Calculated properties

Within PBE+U, Na5CoSO2 (P4/mmm) (-0.5% biaxial strain in the (001) plane) is found to have a largest on-site spin moment of 1.925 Bohr magnetons.
As measured, CuAlCr4S8 (F-43m) has an ordered moment of 2.2 μB (for Cr, 2 K, powder neutron diffraction). cubic CuAlCr₄S₈ (F4̄3m) was studied in LDA, where its largest on-site spin moment equals 2.679 Bohr magnetons.
cubic vanadium disulfide (Pa3̄) (+1% biaxial strain in the (001) plane) was studied in revPBE, where its largest on-site spin moment equals 1.608 Bohr magnetons.
cubic cobalt chromite (F4̄3m) was studied in PBE, where its largest on-site spin moment equals 2.816 Bohr magnetons.